Within PBEsol, MgGeN2 [R3m] (+2.4% biaxial strain in the (0001) plane) is found to have a compression modulus of 117 GPa.
Within PBEsol on HSE06 bands+SOC, zinc-blende InP (-2% uniaxial strain along [111]) is found to have a direction-averaged μe at 300 K of 3619 cm²/Vs, a μe along the stress axis at 300 K of 3463 cm²/Vs, an average μe perpendicular to the stress direction at T = 300 K of 3698 cm²/Vs, a μp at 300 K (isotropic average) of 330.5 cm²/Vs, a longitudinal hole mobility μh (along the stress, T = 300 K) of 726.5 cm²/Vs and a 300 K mobility of holes averaged over directions perpendicular to the stress of 132.5 cm²/Vs. When InP (cubic, -43m, F-43m) is measured, the electron mobility is 4600 cm²/(V s) (300 K, undoped). When unstrained InP (F-43m) is measured, the hole mobility is 150 cm²/(V s) (295 K).
L11 PtCu [R-3m] was studied in PBEsol, where its average DOS within approximately ±0.2 eV of the Fermi level equals 0.419 states/eV per atom, its average Fermi velocity equals 7.490 10⁵ m/s, its arithmetic mean of the Voigt and Reuss shear moduli equals 89.77 GPa, its VRH Young's modulus equals 238.3 GPa, its C11 equals 407.5 GPa and its C12 equals 163.1 GPa.
K3NaMg4Sb4 [I4mm] was studied in PET-OMAD-S (machine-learned potential), where its transverse elastic wave velocity in the polycrystal equals 2.052 km/s and its Debye temperature derived from elastic moduli equals 218.0 K.
hcp Y [P63/mmc] (at 1 GPa) was studied in PBEsol, where its mean atomic volume equals 31 Å^3/atom. Experimentally, Y (P63/mmc) at ambient pressure has a volume of 33.79 Å³/atom (diffraction).
Within PET-OMAD-S (machine-learned potential), Lu2VAsO8 [I-4m2] is found to have a transverse elastic wave velocity in the polycrystal of 2.872 km/s and a Debye temperature derived from elastic moduli of 406.0 K.
Within PBE, AlB2-type MgB2 [P6/mmm] (at 5 GPa) is found to have an average DOS within approximately ±0.2 eV of the Fermi level of 0.228 states/eV per atom and an average Fermi velocity of 8.442 10⁵ m/s.
HfRuNiSi2 [I-4m2] was studied in PBE, where its mean atomic volume equals 15 Å^3/atom.